Calculated properties

With GGA-PBE, we obtain for a slab cut parallel to the (110) plane of boron phosphide (approx. thickness 10 Å, N instead of the outermost P) a calculated VBM–CBM gap of 0.70 eV.
With DFT-LDA, we obtain for a nanosheet of TaPtS3Se (Pm, No. 6) (1L) a calculated VBM–CBM gap of 0.00 eV.
With PBE0@PBE, we obtain for spinel magnesium gallate (Fd-3m, No. 227) a calculated VBM–CBM gap of 5.45 eV.
Calculations on Ta3Ti5Si8 (Pmm2) with GGA-PBEsol yield a calculated VBM–CBM gap of 0.00 eV.
With GGA-PBE, we obtain for the (11-20) surface of PdAu (R-3m, No. 166) (7.2 Å thin film) a calculated VBM–CBM gap of 0.00 eV.
Experiment gives bulk Fe (phase not stated) a band gap of 0 eV (a metal, no gap). Calculations on the (001) surface of iron (Fm-3m, No. 225) (10.3 Å thin film) with GGA-PBEsol (remark: doubtful) yield a calculated VBM–CBM gap of 0.00 eV.
Experimentally, bulk TaTe4 (P4/mcc) has a band gap of 0 eV (metallic, no gap). Calculations on the (110) surface of tantalum tetratelluride (P4/mcc, No. 124) (9.2 Å thin film) with HSE06 hybrid DFT (remark: doubtful: the step to a band edge, which was taken from another method's bands, may not hold here) yield a calculated VBM–CBM gap of 0.00 eV.
Calculations on a nanosheet of Si2Ge2H with GGA-PBEsol yield a calculated VBM–CBM gap of 0.40 eV.
With r2SCAN meta-GGA, we obtain for a nanosheet of tungsten disulfide a calculated VBM–CBM gap of 2.08 eV.
With GGA-PBE, we obtain for the (001) surface of TiRuSi (Pnma, No. 62) (10.9 Å thin film) a calculated VBM–CBM gap of 0.00 eV.
Calculations on the (100) surface of VMoGe4 (P2_1/m, No. 11) (6.3 Å thin film) with GGA-PBEsol yield a calculated VBM–CBM gap of 0.00 eV.
In experiments on bulk TaN (ε, hexagonal B35), the band gap is 0 eV (a metal, no gap). With GGA-PBEsol, we obtain for the (11-20) surface of θ-TaN (P-6m2) (8.8 Å film) a calculated VBM–CBM gap of 0.00 eV.
With BLYP, we obtain for the (100) surface of TiGeSi (Fdd2, No. 43) (4.9 Å thin film) a calculated VBM–CBM gap of 0.00 eV.
With HSE06@PBE, we obtain for the (100) surface of ordered Sn0.5Si0.5O2 (I-4, No. 82) (7.9 Å thin film) a calculated VBM–CBM gap of 4.84 eV.
With GGA-PBEsol, we obtain for the (010) surface of TiTaGe2 (Amm2, No. 38) (4.5 Å thin film) a calculated VBM–CBM gap of 0.00 eV.
In the lab, GaAlO3 (alloy, R-3c) shows a band gap of 6.45 eV (film, XPS energy-loss onset). With GGA-PBE, we obtain for the (001) surface of monoclinic GaAlO3 (22.2 Å thin film) a calculated VBM–CBM gap of 1.96 eV.
Experimentally, Ga0.2Al0.8Sb (alloy, F-43m) has a band gap of 1.49 eV (300 K, cast ingot, p-type 8.6e17 to 2.8e18 cm-3, optical). With BLYP+D3, we obtain for ordered Ga0.2Al0.8Sb (R3m, No. 160) a calculated VBM–CBM gap of 0.67 eV.
Calculations on the (11-20) surface of PtNiAl3 (P3m1, No. 156) (6.2 Å thin film) with DFT-LDA yield a calculated VBM–CBM gap of 0.00 eV.
In experiments on Cu3Sn (Cmcm), the band gap is 0 eV (metallic, no gap). Calculations on epsilon-Cu3Sn (Pmmn) with PBEsol+D3(BJ) yield a calculated VBM–CBM gap of 0.00 eV.
Calculations on W4Mo (R-3m) with PW91 yield a calculated VBM–CBM gap of 0.00 eV.
In experiments on SiO2 (P42/mnm), the optical gap is 8.75 eV (single crystal, 290 K, optical absorption threshold). Calculations on stishovite (SiO2) (P42/mnm) with PW91 yield a calculated VBM–CBM gap of 4.82 eV.
With GGA-PBE, we obtain for the (100) surface of TaGa3 (I4/mmm) (5.8 Å film) a calculated VBM–CBM gap of 0.00 eV.
Calculations on Sn3S2Se4 (Cm) with optB88-vdW yield a calculated VBM–CBM gap of 0.55 eV.
With HSE06@PBE, we obtain for Al2CS (P3m1, No. 156) a calculated VBM–CBM gap of 2.57 eV.
Experiment gives LiNbO3 (R3c) a band gap of 4.0 eV (trigonal). Calculations on trigonal lithium niobate with DFT-LDA yield a calculated VBM–CBM gap of 3.38 eV.
Calculations on a sheet of PbSnSe2 with HSE06@PBE yield a calculated VBM–CBM gap of 1.31 eV.
In the lab, FeGe2 (I4/mcm) shows a band gap of 0 eV (metallic, no gap). With GGA-PBEsol, we obtain for CuAl2-type iron digermanide (remark: not the ground state) a calculated VBM–CBM gap of 0.00 eV.
Calculations on CaBiS2F (P4/nmm, No. 129) with PBE+D3 (remark: doubtful: the k-points may have missed a band edge, or a crossing of bands) yield a calculated VBM–CBM gap of 0.72 eV.
With HSE06 hybrid DFT, we obtain for vanadium(II) fluoride (P4_2/mnm, No. 136) a calculated VBM–CBM gap of 3.10 eV.
With PBE+D3, we obtain for AlB2P3 (P3m1, No. 156) a calculated VBM–CBM gap of 0.22 eV.
In experiments on bulk CdSe (α, P63mc), the band gap is 1.74 eV (298 K). With HSE06+D3(BJ), we obtain for the (10-10) surface of wurtzite CdSe (P63mc) (3.8 Å film) a calculated VBM–CBM gap of 2.60 eV.
When bulk TaSe2 (2H, P63/mmc) is measured, the band gap is 0 eV (a metal, no gap). With PBE+D3(BJ), we obtain for a nanosheet of 1T-tantalum diselenide (3L) a calculated VBM–CBM gap of 0.00 eV.